First-principles data

Within DFT (PBEsol), an atomically thin sheet of BiAsSe₂Te (on the lattice of BiSbSe2Te) (remark: doubtful) is found to have an electron affinity (EA) of 5.09 eV.
tetragonal Al₄PAs₃ (I-42m) was studied in DFT (PBE), where its orientationally averaged effective hole mass (harmonic average) equals 0.257 m0.
Within r2SCAN meta-GGA, hexagonal Cd₃Y₂In₃ (P-6m2) is found to have a DOS within ~0.2 eV of EF of 0.505 states/eV per atom.
Within DFT (PBE), InAlO3 (Pm-3m) is found to have an atomic volume of 10.2 Å³/atom.
Within DFT (PBEsol), monoclinic TaW₂CuAl₇ (Cm) is found to have a formation energy per atom of -0.13 eV per atom.
As measured, Ta (Im-3m) has a C44 of 82.6 GPa (cubic, single crystal, 298 K), a Poisson's ratio of 0.35 (annealed), a longitudinal speed of sound of 4240 m/s (293 K), a transverse speed of sound of 2040 m/s, or 2.04 km/s (polycrystal) and a Debye temperature of 247 K (bcc, 0 K). cubic tantalum (Ta) (Im-3m) was studied in TPSS, where its c44 equals 90.70 GPa, its polycrystalline Poisson's ratio ν (Hill average) equals 0.335, its longitudinal wave velocity of the polycrystalline aggregate equals 4.320 km/s, its aggregate shear-wave velocity VS equals 2.151 km/s and its θD^el equals 274.3 K.
Experimentally, Si2O3H2 (R-3) has a volume of 12.80 Å³/atom (29 K, diffraction). rhombohedral Si₂O₃H₂ (R-3) was studied in PET-OMAD-S+D3(BJ) (machine-learned potential), where its atomic volume equals 11.5 Å³/atom.
trigonal CdZnSe₂ (P3m1) (-0.5% biaxial strain in the (0001) plane) was studied in Stillinger-Weber (force field), where its lowest zone-center optical phonon frequency (negative if imaginary) equals 74.15 cm-1.
trigonal InGaP₂ (P3m1) was studied in DFT (PBE), where its lowest zone-center optical phonon frequency (negative if imaginary) equals 44.22 cm-1.
Within DFT (PBE), orthorhombic CaCuOS (Pmmm) (at 10 GPa) is found to have a longest Ca–neighbour distance in the first coordination sphere of 2.733 angstrom and a relative volume change of -11.30 %.
orthorhombic CoPtNi (Imm2) (-0.75% uniaxial strain along [100]) was studied in DFT (PBEsol), where its DOS within ~0.2 eV of EF equals 0.945 states/eV per atom, its avg. Fermi velocity vF equals 3.257 10⁵ m/s, its spin polarisation near the Fermi level equals -59.67 %, its maximum spin magnetic moment on a single atom equals 1.820 μB, its E_strained − E_unstrained equals 0.804 meV atom⁻¹ and its uniaxial stress (tension positive) equals -2.799 GPa.
Within DFT (PBE), a sheet of SnGeO4 is found to have an electron affinity (EA) of 5.68 eV.
Measurements on AlSb (cubic, F-43m) find an electronic permittivity of 10.24. Within DFT-LDA, wurtzite aluminum antimonide (P6₃mc) (remark: doubtful) is found to have an average high-frequency dielectric constant of 11.57.
Experiment gives unstrained LaAg2In (Fm-3m) a volume of 22.90 Å³/atom (diffraction). L21 LaAg₂In (+3% biaxial strain in the (110) plane) was studied in PET-MAD-S 1.6 (machine-learned potential), where its atomic volume equals 23.8 Å³/atom.
Within DFT (PBEsol), BiSb (F-43m) (remark: doubtful: it includes the strain energy of another functional's geometry) is found to have an energy per atom referenced to the R3m structure of 316.8 meV atom⁻¹.
ScInO3 (R32) was studied in revPBE, where its orientationally averaged effective hole mass (harmonic average) equals 1.447 m0.
tetragonal Si₂SnGe (P-4m2) was studied in r2SCAN meta-GGA, where its atomic volume equals 24.2 Å³/atom.
tetragonal AgBS₂ (I-42d) was studied in RPBE, where its calculated lowest direct band-gap energy E_dir equals 2.456 eV.
Experimentally, unstrained CrNiAs (P-62m) has a = 6.113, c = 3.659 Å (298 K, powder X-ray diffraction). hexagonal CrNiAs (P-62m) (-1.2% biaxial strain in the (0001) plane) was studied in DFT (PBE), where its lattice parameter a equals 6.141 angstrom, its c lattice constant equals 3.667 angstrom, its volumetric mass density equals 7.721 g/cm³, its average distance from each atom to its closest neighbor equals 2.397 angstrom, its distance from chromium to the closest atom in its first coordination shell equals 2.502 angstrom and its longest Cr–neighbour distance in the first coordination sphere equals 2.854 angstrom.
monoclinic Ge₂Sb₄SeTe₇ (Cm) (-0.8% uniaxial strain along [010]) was studied in rVV10, where its atomic volume equals 32.0 Å³/atom.
TiSnGe2O8 (Cmmm) was studied in DFT (PBE) (remark: doubtful: it includes the strain energy of another functional's geometry), where its formation energy per atom equals -1.91 eV per atom.
Within PET-OMAD-S (machine-learned potential), CdZnSn2O6 (R3) (-1.5% uniaxial strain along [11-20]) is found to have an E_strained − E_unstrained of 1.412 meV atom⁻¹ and a uniaxial stress (tension positive) of -2.445 GPa.
trigonal In₂GaAlN₄ (P3m1) (+1.2% uniaxial strain along [0001]) was studied in DFT (PBEsol), where its conduction-band effective mass equals 0.08 m0.
cubic TaPd₃ (Pm-3m) was studied in rev-vdW-DF2, where its K0 equals 219 GPa.
monoclinic In₄GaAlN₆ (Cm) (+2% uniaxial strain along [001]) was studied in DFT (PBEsol), where its lattice parameter a equals 12.40 angstrom, its length of lattice vector b equals 3.378 angstrom, its c lattice constant equals 8.299 angstrom, its volumetric mass density equals 6.340 g/cm³, its average distance from each atom to its closest neighbor equals 2.036 angstrom and its distance from nitrogen to the closest atom in its first coordination shell equals 1.928 angstrom.
tetragonal LaFe₂Ge₂ (I4/mmm) was studied in r2SCAN meta-GGA, where its atomic volume equals 17.1 Å³/atom.
hexagonal CuGa₂SiN₄ (P-6m2) was studied in PET-MAD-S 1.6 (machine-learned potential), where its formation energy per atom equals -0.27 eV per atom.
Within DFT (PBEsol), LiMgPdHg (F-43m) is found to have a DOS within ~0.2 eV of EF of 0.346 states/eV per atom and an avg. Fermi velocity vF of 9.712 10⁵ m/s.
Within WC, orthorhombic In₄SbBi₃ (Pmma) (+6.75% shear strain between [100] and [001]) is found to have a shearing stress of 1.117 GPa.
trigonal YGaAl₂N₄ (P3m1) (on the lattice of InGaAl2N4) was studied in DFT (PBE), where its orientationally averaged effective hole mass (harmonic average) equals 0.770 m0.
Within HSE06 hybrid DFT, B3NP2 (P3m1) is found to have a calculated band gap of 1.62 eV.
orthorhombic Ta₂CN (Pmmm) (Pmmm order) was studied in PET-OMAD-S (machine-learned potential), where its atomic volume equals 10.7 Å³/atom.